DFT results

At the PET-MAD-S 1.6 (machine-learned potential) level, trigonal Sc3Ga5BAl3N12 [P31m] ((10-10) biaxial strain, ε = -3%) shows an average volume per atom of 10.9 A^3/atom.
At the LDA level, tetragonal MgZn3Bi2S [P4/mmm] shows an average volume per atom of 24.8 A^3/atom.
At the MACE-MPA-0 (machine-learned potential) level, HfZr2Ni3Al3 [Amm2] (+0.75% biaxial strain in the (001) plane) shows an average volume per atom of 16.0 A^3/atom.
According to MEAM (force field), tetragonal MnFeCo3Ni3 [P-4m2] has an average volume per atom of 11.3 A^3/atom.
At the PBE+U level, orthorhombic holmium orthocobaltite shows an average volume per atom of 10.4 A^3/atom. In experiments on HoCoO3 (Pnma), the volume is 10.27 Å³/atom (diffraction).
According to LDA, tetragonal In2NAs [P-4m2] has an average volume per atom of 20.4 A^3/atom.
At the PET-OMAD-S (machine-learned potential) level, trigonal Hf2TiCN2 [P3m1] shows an average volume per atom of 11.0 A^3/atom.
At the PBEsol level, SrCaZr2O6 [Imm2] shows an average volume per atom of 13.3 A^3/atom.
At the LDA level, Hf5SiN8 [I-4] shows an average volume per atom of 12.3 A^3/atom.
According to r2SCAN, trigonal ordered Sn0.5Ge0.5O2 [P321] (under 0.5 GPa) has an average volume per atom of 20.2 A^3/atom.
At the PBE+D3 level, MgZnO2 [R-3m] (+2.4% biaxial strain in the (0001) plane) shows an average volume per atom of 10.2 A^3/atom.
According to GFN1-xTB (tight binding), rhombohedral ordered Ge0.9Si0.1 [R3m] has an average volume per atom of 24.1 A^3/atom.
According to optB88-vdW, L10 MnGa has an average volume per atom of 13.5 A^3/atom.
According to PBE, Ni2GaBi [Pmn21] (-1.5% uniaxial strain along [001]) has an average volume per atom of 16.3 A^3/atom.
According to PBEsol+D3, monoclinic ordered Mg0.5Zn0.5Cl2 [C2/m] ((100) biaxial strain, ε = +0.8%) has an average volume per atom of 20.9 A^3/atom.
At the PBE level, body-centered cubic elemental rubidium shows an average volume per atom of 91.2 A^3/atom. As measured, Rb (Im-3m) has a volume of 88.70 Å³/atom (90 K, diffraction).
At the PET-OMAD-S (machine-learned potential) level, orthorhombic Ga3AsSb2 [Imm2] (+1% uniaxial deformation along [010]) shows an average volume per atom of 26.6 A^3/atom.
At the PET-OMat-S (machine-learned potential) level, C14 ScFe2 [P63/mmc] (-1% biaxial strain in the (0001) plane) shows an average volume per atom of 13.8 A^3/atom. Experimentally, unstrained ScFe2 (Fd-3m) has a volume of 14.53 Å³/atom (diffraction).
At the PBE level, rock-salt CsBr [Fm-3m] (-1.5% biaxial strain in the (001) plane) shows an average volume per atom of 49.1 A^3/atom.
According to PBEsol, tetragonal SnSi2CGe2 [I-4m2] ((001) biaxial strain, ε = -1.6%) has an average volume per atom of 18.6 A^3/atom.
At the PBE level, rhombohedral V2CO [R-3m] shows an average volume per atom of 9.4 A^3/atom.
According to MACE-MPA-0 (machine-learned potential), rhombohedral europous carbonate [R3m] has an average volume per atom of 13.2 A^3/atom.
According to GFN1-xTB (tight binding), tetragonal zirconium disulphide [I41/amd] (remark: doubtful: it relaxed to a cell whose proportions differ from the given one's by over 8%) has an average volume per atom of 24.0 A^3/atom.
At the r2SCAN level, cubic Li6MgCl8 [Fm-3m] ((110) biaxial strain, ε = -2.25%) shows an average volume per atom of 17.4 A^3/atom.